Measurements on SnO2 (P42/mnm) find a band gap of 3.7 eV (n-type). HSEsol predicts that rutile SnO2 [P42/mnm] (+1% biaxial strain in the (001) plane) has a calculated band gap of 2.16 eV.
In experiments on Cd4SiS6 (Cc), the band gap is 2.75 eV (monoclinic). mBJ predicts that Cd4SiS6 [Cc] has a calculated smallest direct gap of 3.003 eV.
DFT (LDA) predicts that Ca1 H4 Pb1 [P-6m2] has a lattice constant a of 3.839 Å, a lattice constant c of 5.117 Å, a density of 6.389 g/cm³ and a mean distance to the nearest neighbour of 2.273 Å.
PW91 predicts that HfMoN2 [P-6] has a volume of 11.8 Å³/atom.
DFT (LDA) gives Au3 In4 Sn2 [P-3m1] (P-3m1 configuration, 67% heteroatomic pairs) (remark: doubtful: it includes the strain energy of another functional's geometry) a formation energy of -0.22 eV/atom.
DFT-PBE predicts that Mo6Ni6C [Fd-3m] has a formation energy of -0.10 eV/atom.
PW91 predicts that Cu1 Ga1 In1 O4 [R3m] (+1% uniaxial strain parallel to [0001]) has a density of states within about 0.2 eV of the Fermi level of 0.343 states/eV per atom, a spin polarisation near the Fermi level of -85.06 % and a largest spin moment on one atom of 0.605 μB.
HSE06@PBE gives a two-dimensional structure of Bi1 S3 Sb1 (remark: doubtful) an ionization potential of 6.56 eV.
RPBE predicts that Li7 O6 Sb1 [R3] (under +2.4% shear between [1-100] and [11-20]) (remark: doubtful) has a hole mass (harmonic mean over directions) of 4.726 m_e.
Experimentally, GeO2 (rutile, P42/mnm) has a band gap of 4.6 eV (single crystal, spectroscopic ellipsometry). DFT (LDA) predicts that beta-quartz GeO2 [P6222] has a calculated band gap of 2.87 eV.
DFT-PBEsol predicts that Cd3 Mg1 S2 Se2 [P3m1] has an electron effective mass of 0.11 m_e.
GFN1-xTB (tight binding) predicts that a two-dimensional structure of Pt1 S1 Se1 (both in-plane lattice constants changed by -1%) has a calculated band gap of 1.22 eV.
Experimentally, unstrained GaAs0.5Sb0.5 (alloy, F-43m) has a band gap of 0.81 eV. HSE06@PBE predicts that As1 Ga2 Sb1 [P-4m2] (under +1.12% shear between [100] and [001]) has a calculated band gap of 0.87 eV.
In the lab, CuCl (F-43m) shows a band gap of 3.39 eV (2 K). DFT-PBEsol gives wurtzite CuCl [P63mc] a calculated band gap of 0.59 eV.
PET-OMAD-S (machine-learned potential) predicts that Cd4NSbBr2 [I-4m2] (remark: without LO-TO splitting) has a highest zone-center phonon of 552 cm-1.
DFT (r2SCAN) predicts that MnFe3Ni12 [P4/mmm] (remark: doubtful: it includes the strain energy of another functional's geometry) has a formation energy of -0.15 eV/atom.
PET-OMAD-S (machine-learned potential) predicts that GaBP2 [P-4m2] (remark: without LO-TO splitting) has a highest zone-center phonon of 663 cm-1.
MACE-MPA-0 (machine-learned potential) predicts that Ag3 Cu1 In8 [C222] has a volume of 22.5 Å³/atom.
DFT-PBEsol predicts that Mg1 O6 Sn2 Zn1 [R3] (+1.5% (0001) biaxial strain) has a strain normal to the (0001) plane of -1.195 %.
When AuIn2 (Fm-3m) is measured, the volume is 22.91 Å³/atom (diffraction). PBEsol+D3(BJ) gives fluorite-type AuIn2 a volume of 22.4 Å³/atom.
PET-MAD-S 1.6 (machine-learned potential) predicts that Mo1 N2 Zr1 [R-3m] (+1.5% (0001) biaxial strain) has a volume of 11.2 Å³/atom.
Measurements on Al1 N1 (P63mc) find a formation enthalpy of -76.1 kcal/mol (298 K, dissociation pressure). DFT (r2SCAN) gives Al1 N1 [P63/mmc] (starting prototype: NiAs) a formation energy of -1.26 eV/atom.
WC predicts that Mo1 N2 V1 [P-3m1] has a density of states within about 0.2 eV of the Fermi level of 0.469 states/eV per atom and a mean Fermi velocity of 4.971 10⁵ m/s.
DFT-PBE predicts that Na5Cl3I2 [C2/m] (-0.5% biaxial strain in the (001) plane) has a longest distance from Na to its first shell of neighbours of 3.298 Å and a strain normal to the (001) plane of 0.393 %.
Experiment gives O3 Sn1 Zn1 (phase not stated) a band gap of 3.5 eV (1e+20 carriers per cm³). HSE06+D3(BJ) predicts that O3 Sn1 Zn1 [R32] has a calculated band gap of 2.93 eV.
PET-MAD-S 1.6 (machine-learned potential) predicts that Cd1 K2 Sb2 Zn1 [P-6m2] has a bulk modulus of 25 GPa.
optB86b-vdW gives Pb2SeSO6 [Pm] (+2% biaxial strain in the (010) plane) a calculated smallest direct gap of 3.019 eV.
PBE+D3(BJ) gives S1 Se2 Sn2 Te1 [P3m1] (pressure: 8 GPa) (remark: doubtful: the k-mesh, or the interpolation on it, may be too coarse) a change in volume of -14.37 %.
DFT-PBEsol gives Sn2SiGeO8 [Pmmm] a volume of 10.5 Å³/atom.
BLYP gives HfNbC2 [P4/mmm] (remark: doubtful: it includes the strain energy of another functional's geometry) an energy relative to the R-3m order of 12.88 meV/atom.
DFT-PBEsol gives As2 In3 P1 [P3m1] a volume of 27.1 Å³/atom.
PW91 predicts that AuNi3Sn4 [P2/m] has a bulk modulus of 105 GPa.